Calculations on Cd₂PI (P3m1) (ε_[112̄0] = +1%, uniaxial) with MACE-MPA-0 (machine-learned potential) yield an energy relative to the unstrained cell of 0.279 meV/atom and a uniaxial stress, positive in tension of 0.284 GPa.
With r2SCAN, we obtain for ordered Cd₀.₇₅Zn₀.₂₅Te (Pm) a density of 5.657 g/cm³, a mean distance to the nearest neighbour of 2.747 Å, a lattice constant a of 7.478 Å, a lattice constant b of 4.538 Å, a lattice constant c of 7.898 Å and a β of the conventional cell of 90.03 °.
Calculations on CaZn₃O₄ (P3m1) with PBEsol yield an elastic constant C13 of 91.07 GPa, an elastic constant C33 of 184.0 GPa, an elastic constant C44 of 6.57 GPa and a Poisson's ratio (Hill average) of 0.424.
With HSE06@PBE, we obtain for GeSi3O8 (C2/m) (-1.5% biaxial strain in the (100) plane) a computed band gap of 6.25 eV.
With PBE, we obtain for BaSrCu2O4 (Amm2) (+0.8% uniaxial strain along [100]) a density of states within about 0.2 eV of the Fermi level of 0.183 states/eV per atom, an energy relative to the unstrained cell of 0.241 meV/atom and a uniaxial stress, positive in tension of 1.042 GPa.
With PBE, we obtain for RuRhAl₂ (P4/mmm) (ε_[110] = +2%, uniaxial) (remark: without LO-TO splitting) a top optical phonon of 370 cm-1.
With PBEsol, we obtain for PtPdNi₂Si₂Ge₂ (Pm) a density of states within about 0.2 eV of the Fermi level of 0.350 states/eV per atom.
In the lab, unstrained SrTiO3 (perovskite, Pm-3m) shows a smallest direct gap of 3.75 eV (ellipsometry). With r2SCAN, we obtain for tausonite (SrTiO₃) (-3% biaxial strain in (111), no Poisson relaxation) a computed smallest direct gap of 2.766 eV.
With PET-OMat-S (machine-learned potential), we obtain for HgBe₃S₃Se (P3m1) a shear modulus (Hill average) of 37.35 GPa, a Young's modulus (Hill average) of 95.43 GPa, an elastic constant C11 of 111.5 GPa, an elastic constant C12 of 38.82 GPa, an elastic constant C13 of 45.75 GPa and an elastic constant C33 of 175.7 GPa.
With PBE, we obtain for GeSi₂N₄ (Cc) (-0.5% (010) biaxial strain) a longest distance from Ge to its first shell of neighbours of 1.867 Å and a strain normal to the (010) plane of 0.293 %.
Calculations on GaAlNAs (P3m1) ([0001], [11̄00] shear strain component = +1.5%) with PBE yield a density of states within about 0.2 eV of the Fermi level of 0.144 states/eV per atom, an energy relative to the unstrained cell of 0.497 meV/atom and a shear stress of 0.616 GPa.
With PET-OMat-S (machine-learned potential), we obtain for ordered Ti₀.₂₅Hf₀.₅Zr₀.₂₅Si (Pmmm) (remark: without LO-TO splitting) a top optical phonon of 355 cm-1.